hybrid DFT (HSE06) predicts that Au2Li2SSe (space group C2/m, #12) (biaxially strained by -0.5% in the (010) plane) has a calculated direct gap Eg,dir of 2.412 eV, an E_strain of 0.180 meV/atom and an average in-plane stress (tensile positive) of -0.217 GPa. WC gives Cu2CoSnS4 (space group I-42m) (remark: not the ground state) a net magnetization of 0.3 μB per atom. EAM (force field) gives Mo8Ti (space group I4/mmm, #139) (remark: without LO-TO splitting) an ω_max(Γ) of 280 cm-1. DFT (LDA) gives Ga2Hg2S3Te (space group Pm, #6) a heat of formation of -0.3 eV/atom. DFT (r2SCAN) gives wurtzite TeZn (space group P6_3mc, #186) (biaxially strained by +1.5% in the (11-20) plane) an electron band mass of 0.11 m_0. In experiments on unstrained TeZn (F-43m), the electron mass is 0.13 m_e. G0W0+BSE gives Ca2B2SiO7 (space group P-421m) (+1% uniaxial strain along [100]) an index of refraction n at a wavelength of 589 nm accounting for electron-hole attraction of 1.760. DFT (PBEsol) gives Sc2In3BN6 (space group P3m1) (remark: doubtful) a mh* (harmonic average over directions) of 1.306 m_0. DFT (r2SCAN) gives CoNb (space group P2/m, #10) a D(E) averaged from about 0.2 eV below to about 0.2 eV above EF of 1.093 states/eV per atom. GAM predicts that FeNi9Zn2 (space group P4/mmm, #123) (-3% (001) biaxial strain, out-of-plane dimension fixed) has a net magnetization of 0.6 μB per atom. HLE17 predicts that CsH3O10S2Zn2 (space group C2/m, #12) (remark: doubtful) has a mh* (harmonic average over directions) of 4.360 m_0. BLYP+D3(BJ) gives CuSiO3 (space group R3c) a heat of formation of -1.7 eV/atom. hybrid DFT (HSE06) predicts that NaSbSeTe (space group R3m) (remark: doubtful) has a mh* (harmonic average over directions) of 0.522 m_0. hybrid DFT (HSE06) predicts that AsB4P3 (space group P3m1, #156) ([11-20], [1-100] shear strain component = +1.2%) has a calculated electronic band gap of 1.6 eV. DFT (r2SCAN) predicts that Co4Mn3Pb (space group P4/mmm, #123) (lattice parameters set to Mn3Co4Ge values) has a mean NN distance of 2.420 Å and a ⟨dNN⟩ (Pb site, 8-fold coordination) of 2.573 Å. PET-OMat-S (machine-learned potential) gives Ag3AlMn2 (space group P4mm, #99) an average volume per atom of 16 Å³ per atom. DFT (PBEsol) predicts that CdPb2S3 (space group I4/mmm, #139) has a Voigt–Reuss–Hill shear modulus of 23.91 GPa, an aggregate Young's modulus Y (VRH) of 62.87 GPa, a stiffness matrix element C11 of 90.96 GPa, a stiffness matrix element C12 of 52.14 GPa, a stiffness matrix element C13 of 23.95 GPa and a stiffness matrix element C33 of 127.4 GPa.